B2 MgSc
functional: CHGNet 0.3.0 (machine-learned potential)
volume: 22.9 Å³/atom

Au2ZnSiS4 [I-42m], at 4 GPa
functional: PBE0@PBE
calculated band gap: 2.14 eV

MnFeNi6 [P4/mmm], -3% biaxial strain in the (001) plane
functional: PET-OMat-S (machine-learned potential)
volume: 10.8 Å³/atom

CoNiSi4 [R-3m], +3% biaxial strain in the (0001) plane
functional: CHGNet 0.3.0 (machine-learned potential)
energy relative to the unstrained cell: 10.94 meV/atom
mean in-plane stress, positive in tension: 3.636 GPa

InGa5N6 [P31m], +2% biaxial strain in the (10-10) plane, other dimensions held
functional: GGA-PBEsol
mean distance to the nearest neighbour: 1.983 Å
shortest distance from Ga to its first shell of neighbours: 1.946 Å
longest distance from Ga to its first shell of neighbours: 2.004 Å

gamma-lithium aluminate, +0.8% biaxial strain in the (001) plane
functional: GGA-PBEsol
lattice constant a: 5.215 Å
lattice constant c: 6.224 Å
density: 2.587 g/cm³
mean distance to the nearest neighbour: 1.810 Å
shortest distance from Li to its first shell of neighbours: 1.945 Å
longest distance from Li to its first shell of neighbours: 2.055 Å
experiment: unstrained LiAlO2 (γ, P41212): density 2.605 g/cm³; unstrained LiAlO2 (γ, tetragonal, P41212): a = 5.169, c = 6.268 Å

NiSnP2O8 [C2/m]
functional: LDA
magnetic moment: 0.17 μB/atom

Nb4C3N [Pm-3m]
functional: SevenNet-0 (machine-learned potential)
formation energy: -0.65 eV/atom

Mg3ZnO4 [P-3m1], P-3m1 order with 50% unlike pairs
functional: HSE06@PBE
calculated band gap: 4.01 eV

ZrRu2N3 [P-3m1]
functional: PET-OMat-S (machine-learned potential)
formation energy: -0.26 eV/atom

In5GaAs6 [Pm], -0.75% biaxial strain in the (010) plane
functional: GGA-PBE
lattice constant a: 7.430 Å
lattice constant b: 4.344 Å
lattice constant c: 10.50 Å
density: 5.355 g/cm³
mean distance to the nearest neighbour: 2.606 Å
shortest distance from Ga to its first shell of neighbours: 2.501 Å

NbW2 [I4/mmm], +1.6% biaxial strain in the (001) plane, other dimensions held
functional: GGA-PBE
remark: without LO-TO splitting
highest zone-center phonon: 236 cm-1

MnNiF4 [Cmmm]
functional: GGA-PBEsol
formation energy: -1.98 eV/atom

Ga3Al2Sb3Bi2 [R3m], -1% biaxial strain in the (0001) plane
functional: GGA-PBEsol
energy relative to the unstrained cell: 2.122 meV/atom
mean in-plane stress, positive in tension: -1.094 GPa

indium monotelluride (InTe) [C2/m], -4.5% biaxial strain in the (001) plane, other dimensions held
functional: PBEsol+D3(BJ)
remark: doubtful: the gap is so narrow that the bands may be crossed or inverted
calculated band gap: 0.02 eV
experiment: unstrained InTe (tetragonal TlSe-type, I4/mcm): band gap 0.4 eV (77 K, scanning tunnelling spectroscopy)

InGaO3 [Cm], -3% uniaxial strain along [010]
functional: PBE+D3
electron effective mass: 0.16 m_e

Hf2CoNi3Si4 [C222]
functional: GGA-PBEsol
longest distance from Co to its first shell of neighbours: 2.230 Å

Sc3TiAl2O9 [P4/mmm]
functional: SevenNet-l3i5 (machine-learned potential)
lowest optical phonon at the zone centre (negative if imaginary): -276.3 cm⁻¹

In4SSe5, 2D sheet
functional: HSE06@PBE
electron affinity: 5.61 eV

Nb4W3Mo [Pm]
functional: PET-MAD-S 1.6 (machine-learned potential)
shear modulus (Hill average): 63.43 GPa
Young's modulus (Hill average): 168.5 GPa
Poisson's ratio (Hill average): 0.328
longitudinal speed of sound in a polycrystal: 4.458 km/s
transverse speed of sound in a polycrystal: 2.254 km/s
elastic Debye temperature: 292.9 K

GaAlAs2 [Pmc2_1]
functional: AM05
remark: doubtful: it includes the strain energy of another functional's geometry
formation energy: -0.38 eV/atom

rutile WO2 [P42/mnm]
functional: r²SCAN
elastic constant C33: 547.1 GPa
elastic constant C44: 161.4 GPa
Poisson's ratio (Hill average): 0.280

gallium phosphide (GaP), +1% biaxial strain in the (110) plane
functional: LDA
lowest optical phonon at the zone centre (negative if imaginary): 358.0 cm⁻¹

SrCd2As2 [P-3m1]
functional: PET-MAD-S 1.6 (machine-learned potential)
volume: 25.8 Å³/atom